* ScRh3 (space group Pm-3m): r2SCAN+D4 net magnetic moment μ 0.00 μ_B/atom
* SrBi2O6 (space group P-31m): revTPSS cell parameter a 5.595 Å, unit cell dimension c 5.426 Å; vs experiment: a = 5.541, c = 5.34 Å (diffraction)